Computed values

Task: estimate the DFT-PBEsol result for SrLa2Pd9 intermetallic [R-3m, no. 166] (at a pressure of 4 GPa).
Answer: volume 18 Å³/atom

Task: estimate the r2SCAN+SOC result for Pd9AgBi2 intermetallic [P4/mmm, no. 123] (at a pressure of 4 GPa).
Answer: volume 16 Å³/atom

Task: estimate the PBE0-1/3 result for yttrium trifluoride [P6_3/mmc, no. 194].
Answer: calculated band gap 11.7 eV

As measured, Al2Si2O7 (metakaolinite) has a formation enthalpy of -792.7 kcal/mol (298 K).
Q: What does vdW-DF-cx give for Al2Si2O7 [P21/c] (remark: doubtful: it includes the strain energy of another functional's geometry)?
A: The formation energy is -2.9 eV/atom.

Task: estimate the DFT-r2SCAN result for Pt2ZnGe2 [P-3m1].
Answer: lattice constant a 4.329 Å, lattice constant c 5.172 Å, density 11.88 g/cm³, mean distance to the nearest neighbour 2.549 Å, shortest distance from Pt to its first shell of neighbours 2.516 Å and longest distance from Pt to its first shell of neighbours 2.678 Å

Task: estimate the DFT-r2SCAN result for O6SrTeW [P3, no. 143].
Answer: elastic constant C33 47.83 GPa, elastic constant C44 33.22 GPa, Poisson's ratio (Hill average) 0.293, longitudinal speed of sound in a polycrystal 3.852 km/s, transverse speed of sound in a polycrystal 2.085 km/s and elastic Debye temperature 280.0 K

Experiment gives C8H18N2O4 (C2/m) a = 13.17, b = 7.182, c = 5.798 Å (single crystal, 298 K, single-crystal X-ray diffraction, on the paper's own axes).
Q: What does r2SCAN+D3(BJ) give for C8H18N2O4 [C2/m] (at 2 GPa)?
A: The lattice constant a is 13.26 Å, the lattice constant b is 6.382 Å, the lattice constant c is 5.595 Å, the density is 1.481 g/cm³, the mean distance to the nearest neighbour is 1.116 Å and the shortest distance from H to its first shell of neighbours is 1.058 Å.

Q: What does PBEsol+DMFT give for C6MoSi4Zr [Pmm2, no. 25]?
A: The largest lasting moment of a d shell in the paramagnet is 0.130 μB, the largest instantaneous moment of a d shell is 1.716 μB and the mass enhancement of the quasiparticles is 1.068.

Task: estimate the GW (G₀W₀@PBE) result for GeO14Sc4Si3 [R-3m, no. 166].
Answer: onset of strong absorption (10 per μm) 6.971 eV, reflectance at 589 nm 9.910 %, refractive index at 589 nm 1.919, extinction coefficient at 589 nm 0.000, refractive index at 193 nm 2.346 and extinction coefficient at 193 nm 0.045

Task: estimate the LAK result for cesium rubidium silver arsenide (CsRb2Ag3As2) [R-3m, no. 166].
Answer: calculated band gap 1.7 eV

Task: estimate the DFT-HSE06 result for cadmium lead selenide (CdPb3Se4) [I-42m, no. 121].
Answer: calculated smallest direct gap 1.423 eV and hole mass (harmonic mean over directions) 0.609 m_e

Task: estimate the DFT-r2SCAN result for Zr3Hf5Si8 [Pm].
Answer: formation energy -0.9 eV/atom